Simulation summary

Nb4Ir [I4/m] / DFT (PBEsol) / volume 16.7 Å³ per atom
TaRuRhCu [Pmmm] / HISS / volume 13.9 Å³ per atom
Sn$_5$Ge$_2$Pb$_3$ [Imm2] / HISS / volume 33.6 Å³ per atom
CaPt3Al2 [P6/mmm] / PET-OMat-S (machine-learned potential) / volume 18.0 Å³ per atom
BaCuAlSi$_2$ [I$\bar{4}$m2] / MACE-MPA-0 (machine-learned potential) / volume 20.2 Å³ per atom
LiGaSi [P6$_3$/mmc] / rSCAN / volume 19.3 Å³ per atom; vs measured: LiGaSi (F-43m): volume = 18.83 Å³/atom (diffraction)
NbZnIn2 [P4/mmm] / DFT (PBEsol) / volume 18.4 Å³ per atom
FeS [P63/mmc] / PET-OMat-S (machine-learned potential) / volume 12.2 Å³ per atom; vs measured: FeS (P-62c): volume = 15.08 Å³/atom (294 K, diffraction)
InSi5 [P4/mmm] / BEEF-vdW / volume 17.2 Å³ per atom
NiRhAl$_2$ [R3m] / r2SCAN+rVV10 / volume 13.4 Å³ per atom
AlN [F-43m], -1.5% uniaxial strain along [111] / SOGGA / volume 10.3 Å³ per atom; vs measured: unstrained AlN (P63mc): volume = 10.43 Å³/atom (diffraction)
Sb$_3$AlN$_3$P [P3m1] / DFT (PBEsol) / volume 18.6 Å³ per atom
ordered HgS$_{0.4}$Te$_{0.6}$ [R3m] / PET-OMat-S (machine-learned potential) / volume 32.9 Å³ per atom
zinc sulfide [P3m1], biaxial ε$_∥$ = -1%, (10$\bar{1}$0) plane / Stillinger-Weber (force field) / volume 19.6 Å³ per atom; vs measured: unstrained ZnS (16-layer polytype, P63mc): volume = 19.78 Å³/atom (diffraction)
CaNb$_2$Ir$_2$ [I4/mmm] / hybrid DFT (HSE06) / volume 20.4 Å³ per atom
B4P3Sb [Amm2], +0.75% uniaxial strain along [100] / PET-OMat-S (machine-learned potential) / volume 13.4 Å³ per atom